According to WC, Cd2MgS3 (#71) (+1.5% shear strain between [010] and [001]) has a calculated band gap E_g of 0.59 eV.
According to LDA, NbPt3Se2Te6 (#156) has a calculated band gap E_g of 0.00 eV.
According to PBEsol, IrRbTe2 (#164) has a calculated band gap E_g of 0.79 eV.
According to HSE06, K3Na6As2P (Immm) has a calculated band gap E_g of 1.40 eV.
At the HSE06 level, In3Al2N2As3 (R3m) shows a calculated band gap E_g of 0.00 eV.
At the HISS level, ordered Ga0.75Al0.25N (#160) shows a calculated band gap E_g of 4.48 eV. Measurements on Ga0.75Al0.25N (alloy) find an optical gap of 4.2 eV (film, nanostructure, 10 K, approximate absorption edge, waveguide layer in GaN quantum dot heterostructure, photoluminescence excitation).
According to HSE06, MgZn3Se3Te (P3m1) (+1% biaxial strain in the (11-20) plane, other dimensions held) has a calculated band gap E_g of 1.42 eV.
According to rev-vdW-DF2, Si2Al (P4/mmm) (on the lattice of Ga2Al) has a calculated band gap E_g of 0.00 eV.
At the r2SCAN level, GeNbY (#129) shows a calculated band gap E_g of 0.00 eV.
At the r2SCAN level, AgCd2GaTe4 (#31) shows a calculated band gap E_g of 1.01 eV.
At the HSE06 level, Sn4Te5Zn (#79) shows a calculated band gap E_g of 0.00 eV.
At the MS0 level, C5Si4Ti (#82) shows a calculated band gap E_g of 2.27 eV.
At the evGW@r²SCAN level, Sr2ZnTe2F2 (P-4m2) shows a calculated band gap E_g of 3.63 eV.
According to OFR2, TiCrMo (Imma) has a calculated band gap E_g of 0.00 eV.
According to r2SCAN, CuO3Sr2 (#71) (+1% uniaxial strain along [001]) has a calculated band gap E_g of 0.00 eV. In experiments on unstrained CuO3Sr2 (single-chain cuprate, Immm), the band gap is 1.5 eV.
According to r²SCAN+rVV10, WNb6Pd (I4/mmm) has a calculated band gap E_g of 0.00 eV.
At the LDA level, IrNaS2 (#166) shows a calculated band gap E_g of 0.90 eV.
According to r2SCAN, N4NbV2Zr (#123) (remark: not the ground state) has a calculated band gap E_g of 0.00 eV.
At the r2SCAN level, Cu2ZnSnSe3S (Cm) (on the lattice of Cu2CdSnSe3S) shows a calculated band gap E_g of 0.00 eV. Measurements on Cu2ZnSn(S0.25Se0.75)4 (alloy, kesterite, I-4) find an optical gap of 1.1 eV (film, solar cell absorber, S/(S+Se) ratio by EDS, external quantum efficiency).
At the r²SCAN+D3(BJ)-ATM level, LaSnY2 (#123) shows a calculated band gap E_g of 0.00 eV.
At the HSE06 level, VNbMoP3 (R3) (+1.6% biaxial strain in the (0001) plane, other dimensions held) shows a calculated band gap E_g of 0.00 eV.
At the HSE06 level, Cd3Sn (#221) shows a calculated band gap E_g of 0.00 eV.
At the HSE06 level, CoHfRuSi (#216) shows a calculated band gap E_g of 0.00 eV.
According to r²SCAN0, PScSe3 (#11) has a calculated band gap E_g of 1.39 eV.